{"formula": "HgZnBe2S4", "sg": "I-42m", "xc": "r²SCAN", "formation energy [eV per atom]": -0.84}
{"formula": "RaCr2VO6", "sg": "Cmcm", "xc": "r²SCAN+U", "largest atomic moment [μB]": 2.40, "magnetisation [T]": 0.00, "lead of parallel spins over the best other order [meV per magnetic atom]": -20.1}
{"formula": "Cd2ZnO3", "sg": "Imm2", "xc": "HSE06 with spin-orbit coupling where it matters, at 300 K", "density-of-states mass of the electrons in HSE06 [mₑ]": 0.18}
{"formula": "Ag2ScInTe4", "sg": "I-42m", "xc": "r²SCAN+rVV10", "formation energy [eV per atom]": -0.52}
{"formula": "Ti5O9", "sg": "C2/m", "xc": "r²SCAN", "volume [Å³ per atom]": 11.0, "experimental value": "Ti5O9 (P-1): volume = 10.61 Å³/atom (diffraction)"}
{"formula": "PbSb2Te4", "sg": "R-3m", "xc": "rev-vdW-DF2", "volume [Å³ per atom]": 33.0}
{"formula": "Ge5P12S5", "sg": "Pm", "xc": "HSE", "calculated band gap [eV]": 0.98}
{"formula": "SrB2O3F2", "sg": "P31m", "xc": "rev-vdW-DF2", "volume [Å³ per atom]": 9.9}
{"formula": "Cu2Pd3O8", "sg": "C2/m", "xc": "r²SCAN+U", "bulk modulus [GPa]": 145}
{"formula": "Hf3TiO8", "sg": "I-42m", "xc": "DD-r²SCANH with spin-orbit coupling", "calculated band gap [eV]": 5.76}
{"formula": "LiCuAl7O14H5", "sg": "R3m", "xc": "r²SCAN, harmonic", "lowest optical phonon at Γ (negative if imaginary) by r2SCAN [cm⁻¹]": 29, "highest phonon at Γ without the LO shift by r2SCAN [cm⁻¹]": 2042, "top of the phonon spectrum by r2SCAN [cm⁻¹]": 2043}
{"formula": "Sc4TiO8", "sg": "Amm2", "xc": "DFT-LDA", "shear modulus [GPa]": 47, "Young's modulus [GPa]": 129}